With GGA-PBEsol, we obtain for Se [Pm3̄m] a mean atomic volume of 21.6 Å^3/atom. As measured, Se (P21/c) has a volume of 29.25 Å³/atom (150 K, diffraction). Calculations on 3R-NbS₂ with DFT-LDA yield a mean atomic volume of 18.0 Å^3/atom.